Calculated properties

According to PBEsol+D3(BJ), AgBiS2(11-20) [R-3m] (thickness t = 6.2 Å) has a conduction band minimum below the vacuum level of 4.50 eV.
According to MACE-MPA-0+D3(BJ) (machine-learned potential), S5Se3Sn4 [Pm] has a polycrystalline shear modulus in the Voigt-Reuss-Hill approximation of 22.47 GPa, a Young's modulus E in the Hill approximation of 55.51 GPa and a Poisson's ratio (Voigt–Reuss–Hill average) of 0.235.
At the WC level, NaCl-type NTb(001) (thickness t = 4.9 Å) (remark: doubtful: it includes the strain energy of another functional's geometry) shows a surface formation energy of 1.29 J/m².
According to PBE, a film, in (001) orientation, of Br2Ca (≈11-Å-thick layer) has a calculated E_g^dir of 4.203 eV.
At the r²SCAN level, the (100) surface of HfO2 [P42/nmc] (8.8 Å film) shows a surface formation energy of 1.72 J/m².
According to SCAN, a neutral Si vacancy (site 4 of 5) in Pt7PdGeSi7 [Pm] (32-atom cell, from the pure elements) (remark: doubtful: it includes the strain energy of another functional's geometry) has a ΔE_f of 1.09 eV.
According to HSE06@PBE, GeO6SiSn [P1] has a calculated bandgap energy of 4.64 eV.
According to r²SCAN, Al4Bi2PSb(11-20) [P3m1] (thickness t = 6.5 Å) has a conduction band minimum below the vacuum level of 4.42 eV.
At the PBEsol0 level, a neutral Cl interstitial in vacancy-ordered double perovskite Rb2TeCl6 [Fm-3m] (36-atom cell) (remark: doubtful) shows a calculated maximum bandgap in the neighbourhood of the Fermi energy of 2.637 eV. In experiments on undoped Rb2TeCl6 (Fm-3m), the optical gap is 2.38 eV (300 K, diffuse reflectance).
At the PBE level, CsCl-type AlFe shows a density of electronic states g(E) within roughly 0.2 eV on either side of the Fermi level of 1.085 states/eV per atom, a ⟨v_F⟩ of 3.203 10⁵ m/s, a spin polarization ratio near the Fermi energy of -74.55 % and a largest local spin magnetic moment μ_spin of 0.704 μB. Experiment gives it an ordered moment of 0 μB (for Fe).
According to rev-vdW-DF2, MoN2Zr(11-20) [P-6m2] (thickness t = 6.0 Å) has a calculated bandgap energy of 0.00 eV.
According to PBEsol, Sb at the Cd position (Sb_Cd) (site 1 of 2) in Cd2MgO4Zn [P3m1] (sublattice concentration 1/8) has an a-axis length of 3.375 angstrom, a unit-cell parameter c of 11.43 angstrom, a ⟨d_NN⟩ (dopant site, 4-fold coordination) of 2.137 angstrom and a volumetric strain based on volume per atom of 0.790 %.
At the PBEsol level, Au4Al [R-3m] shows a density of electronic states g(E) within roughly 0.4 eV on either side of the Fermi level of 0.310 states/eV per atom.
According to PBE, the (110) surface of YAgIn [I4mm] (12.4 Å film) has a surface formation energy of 0.67 J/m².
At the HSE06 level, a (10-10) film of AlAs (about 14 Å thick, with P for the outermost As) shows a calculated E_g^dir of 2.444 eV.
At the HSEsol level, the (11-20) surface of PbSnSeTe [R3m] (6.6 Å film) shows a calculated bandgap energy of 0.65 eV.
At the LDA level, Se at the S position (Se_S) (site 3 of 4) in NbS8W3 [P-6m2] (sublattice concentration 1/24) (remark: doubtful) shows a density of electronic states g(E) within roughly 0.4 eV on either side of the Fermi level of 0.187 states/eV per atom.
At the PBEsol0 level, InGa3NAs3 [Pmm2] shows a calculated bandgap energy of 0.60 eV.
According to r2SCAN+SOC, vanadium at the Ta position in N3NbTa2 [R32] (sublattice concentration 1/8) (remark: doubtful: it includes the strain energy of another functional's geometry) has a substitution energy of 0.27 eV.
At the r2SCAN+D3(BJ) level, a sheet of Hf3SSe5 [Cm] (1 layer) shows an average nearest-neighbour interatomic distance of 2.624 angstrom, a thickness d from the bottommost to the topmost atom of 3.161 angstrom, an a-axis length of 3.743 angstrom and a lattice constant b of 19.41 angstrom.
At the SevenNet-l3i5 (machine-learned potential) level, As5Ga4In2P [Cm] shows a B_0 of 56 GPa.
At the PBE level, Pb at the Sn position (Pb_Sn) in Hf3SnZr2 [Pmm2] (25% Pb doping) shows a density of electronic states g(E) within roughly 0.4 eV on either side of the Fermi level of 0.905 states/eV per atom.
According to LDA, a neutral Ga-on-In antisite in InGaAs2 [P3m1] (36-atom cell, from the pure elements) (remark: doubtful: it includes the strain energy of another functional's geometry) has a ΔE_f of -0.18 eV.
At the PET-OMat-S (machine-learned potential) level, CGe4Si3Sn2 [Cm] shows a heat of formation of 0.25 eV/atom.
According to RPBE, AlBi2Ga(11-20) [P3m1] (thickness t = 8.9 Å) has a calculated E_g^dir of 0.753 eV.
According to PBEsol, P4TaV3 [Cm] has a heat of formation of -0.93 eV/atom.
At the PBE level, a neutral Te vacancy (V_Te) (site 2 of 2) in Ge2SeSnTe2 [Cm] (24-atom cell, μ_i = μ_i(pure element)) (remark: doubtful: it includes the strain energy of another functional's geometry) shows a ΔE_f of 2.10 eV.
According to SevenNet-0 (machine-learned potential), rock-salt NZr [Fm-3m] has a cell volume per atom of 12.3 Å³ per atom. In the lab, it shows a volume of 11.99 Å³/atom (diffraction).
According to PBEsol, CoIrMn2Si2 [Pmc21] has a magnetic moment per atom of 0.99 μ_B/atom.
According to PBE, IrO10RuW2 [Cm] (remark: doubtful) has an IrWO5–RuWO5 mixing energy (Amm2 endmembers as reference) of -13.85 meV atom⁻¹.
At the PBE+D3(BJ) level, a sheet of WMoS2Se2 [Pm] (3 layers) (remark: doubtful: the gap is so narrow that the bands may be crossed or inverted) shows a calculated E_g^dir of 0.231 eV. Measurements on WMoS2Se2 (alloy, P63/mmc) find an optical gap of 1.74 eV (nanostructure, UV-Vis absorbance).
At the PBE0 level, a 2D slab of BiSbSnTe4 [R3m] (2-layer slab) (remark: doubtful) shows an IP of 5.48 eV.